Calculations on tetragonal Hg3S2Se [I-4m2] with PBEsol yield a ΔE_f of -0.18 eV/atom.
With PBE+D3(BJ), we obtain for a sheet of Hf2ZrS6 [P-31m] (1 layer) a ΔE_f of -1.59 eV/atom.
Calculations on rhombohedral SiGe [R-3m] with WC (remark: doubtful: it includes the strain energy of another functional's geometry) yield a ΔE_f of 0.02 eV/atom.
Calculations on rhombohedral ScInGe2Sb2Te8 [R3m] with r²SCAN+rVV10 (remark: doubtful: it includes the strain energy of another functional's geometry) yield a ΔE_f of -0.36 eV/atom.
Calculations on AuS [P63mc] with SevenNet-0 (machine-learned potential) yield a ΔE_f of 0.07 eV/atom.
With r²SCAN+SOC, we obtain for AuCu3-type LaBi3 (remark: doubtful: it includes the strain energy of another functional's geometry) a ΔE_f of -0.59 eV/atom.
With LDA, we obtain for a 2D sheet of HfSn2Se6 (remark: doubtful: it includes the strain energy of another functional's geometry) a ΔE_f of -0.57 eV/atom.
Calculations on ullmannite-type PdSbTe with PET-MAD-S 1.6 (machine-learned potential) yield a ΔE_f of -0.37 eV/atom.
With r²SCAN+D3(BJ), we obtain for monoclinic Al4In2Ga2Te3Se5 [Pm] a ΔE_f of -0.60 eV/atom.
Calculations on monoclinic Al2Ga4As3I3 [Cm] with rVV10 yield a ΔE_f of -0.30 eV/atom.
Calculations on In2ScGaZn2O8 [Pm] with LDA (remark: doubtful: it includes the strain energy of another functional's geometry) yield a ΔE_f of -2.21 eV/atom.
When NiSi (Pnma) is measured, the formation enthalpy is -86.3 kJ/mol. Calculations on B20 nickel monosilicide [P213] with WC (remark: doubtful: it includes the strain energy of another functional's geometry) yield a ΔE_f of -0.49 eV/atom.
With PET-OMat-S (machine-learned potential), we obtain for hexagonal Ta2NbN3 [P-62m] a ΔE_f of -1.17 eV/atom.
Calculations on cubic TaWMo2 [Fm-3m] with PBE (remark: doubtful: it includes the strain energy of another functional's geometry) yield a ΔE_f of -0.12 eV/atom.
With PET-OMat-S (machine-learned potential), we obtain for tetragonal PdNiGe [P4/nmm] a ΔE_f of -0.46 eV/atom.
Calculations on orthorhombic Y2Mn2AlSb [Amm2] with PBEsol yield a ΔE_f of -0.29 eV/atom.